Crystal & Space group & Case & Theory & Remark & Result & experiment \\
\hline
Mn3Pb & Fm-3m & - & DFT-PBEsol & not the ground state; without LO-TO splitting & highest phonon wavenumber at q = 0 (without LO–TO splitting) 233 cm^-1 & - \\
As1 F1 O1 & P2$_{1}$ & - & rVV10 & - & theoretical density 3.675 g/cm³; mean distance to the closest neighbouring atom 1.823 Å; a 4.000 Å; b-axis lattice constant 4.503 Å; c 5.542 Å; cell angle beta (conventional cell) 95.64 deg & - \\
Au1 La2 Si2 Zn1 & P$\bar{6}$m2 & - & PET-OMAD-S (machine-learned potential) & - & VRH shear modulus G 43.61 GPa; VRH-averaged elastic modulus E 111.6 GPa; elastic stiffness constant C$_{11}$ 164.5 GPa; elastic stiffness constant C$_{12}$ 66.99 GPa; elastic stiffness constant C$_{13}$ 59.11 GPa; elastic stiffness constant C$_{33}$ 93.82 GPa & - \\
Mg2Cd3Se2Te3 & Imm2 & - & DFT-r2SCAN & - & distance from Mg to its farthest first-shell neighbor 2.785 Å & - \\
Cu4 Ga1 Sc1 & F$\bar{4}$3m & - & SCAN+rVV10 & - & atomic volume 13.2 Å^3/atom & - \\
Al1 O8 Sc1 Ta2 & Cmmm & - & DFT-PBEsol & - & atomic volume 11.1 Å^3/atom & - \\
Cu4 S3 Se3 Zr2 & Cm & - & DFT-r2SCAN & - & lowest ω$_{opt}$(Γ) (< 0 if imaginary) 14.89 cm^-1 & - \\
S1 Se2 Zn3 & Cmc2$_{1}$ & - & SOGGA11 & - & ΔH$_{mix}$ relative to ZnS (P63mc) and ZnSe (P63mc) 3.482 meV per atom & - \\
TaNbTe2 & P-62m & - & DFT-PBEsol & - & ΔH$_{f}$ -0.04 eV/atom & - \\
Bi1 O4 P4 Sb3 & P1 & - & r2SCAN+D3(BJ) & without LO-TO splitting & highest phonon wavenumber at q = 0 (without LO–TO splitting) 1047 cm^-1 & - \\
O8 Si1 Sn3 & Cmmm & - & DFT-PBEsol & - & VRH shear modulus G 106.1 GPa; VRH-averaged elastic modulus E 272.9 GPa; isotropic Poisson ratio (VRH) 0.285; speed of sound (longitudinal, polycrystalline) 7.413 km s⁻¹; shear sound speed (polycrystalline) 4.062 km s⁻¹; elastic Debye temperature θ$_{D}$ 605.9 K & - \\
Au1 Cs1 F6 & R$\bar{3}$m & (0001) biaxial strain, ε = +0.5% & DFT-r2SCAN & without LO-TO splitting & highest phonon wavenumber at q = 0 (without LO–TO splitting) 626 cm^-1 & unstrained Au1 Cs1 F6 (R-3): highest zone-centre phonon = 640 cm⁻¹ (powder, infrared absorption) \\
Cs3 I1 O1 & Pm$\bar{3}$m & - & PET-MAD-S 1.6 (machine-learned potential) & - & speed of sound (longitudinal, polycrystalline) 2.593 km s⁻¹; shear sound speed (polycrystalline) 1.447 km s⁻¹; elastic Debye temperature θ$_{D}$ 140.5 K & - \\
Co1 Ir1 Si2 & Pmn2$_{1}$ & - & SCAN & - & average DOS within approximately ±0.2 eV of the Fermi level 0.331 states/eV per atom & - \\
Lu1 Os1 Si3 & I4mm & - & MACE-MPA-0 (machine-learned potential) & - & atomic volume 17.0 Å^3/atom & - \\
Al6 Cd1 W3 Zn2 & Fmmm & - & PET-OMat-S (machine-learned potential) & - & VRH shear modulus G 102.0 GPa; VRH-averaged elastic modulus E 246.9 GPa; highest Γ-point phonon frequency of the simulation cell 381.9 cm^-1; ΔH$_{mix}$ relative to WZnAl$_{2}$ (I4/mmm) and WCdAl$_{2}$ (I4/mmm) 11.29 meV per atom; isotropic Poisson ratio (VRH) 0.210; speed of sound (longitudinal, polycrystalline) 5.710 km s⁻¹ & - \\
In3 Ni2 & P$\bar{3}$m1 & uniaxial [11$\bar{2}$0] strain of -0.8% & DFT-r2SCAN & - & average lateral strain 0.240 % & - \\
Hf2 In3 Zr1 & Cmmm & - & DFT-HSE06 & - & calculated bandgap 0.00 eV & - \\
Ag3 Ni1 & P4/mmm & - & DFT-PBEsol & - & theoretical density 10.57 g/cm³; mean distance to the closest neighbouring atom 2.677 Å; a 2.817 Å; c 7.566 Å; average Ag-site bond length (first coordination sphere) 2.833 Å & - \\
NiAs-type BaO & - & (11$\bar{2}$0) biaxial strain, ε = -1% & sX-LDA & - & atomic volume 19.0 Å^3/atom & - \\
Ag1 Ca8 Cu3 & P422 & - & DFT-PBEsol & - & ΔH$_{f}$ -0.07 eV/atom & - \\
Al2 Ni1 Pt1 & P4/mmm & uniaxial [001] strain of +0.8% & DFT-HSE06 & - & average DOS within approximately ±0.2 eV of the Fermi level 0.323 states/eV per atom; ⟨v$_{F}$⟩ 8.500 10⁵ m/s; E(ε) − E(0) 0.388 meV per atom; applied uniaxial stress (σ > 0 for tension) 0.903 GPa & - \\
MoPt2 & Immm & -2% uniaxial strain along [010] & OFR2 & - & average DOS within approximately ±0.2 eV of the Fermi level 0.614 states/eV per atom; ⟨v$_{F}$⟩ 5.204 10⁵ m/s; E(ε) − E(0) 5.056 meV per atom; applied uniaxial stress (σ > 0 for tension) -5.281 GPa & - \\
Al5 P3 Sb2 & R3m & - & DFT-PBEsol & - & atomic volume 23.7 Å^3/atom & - \\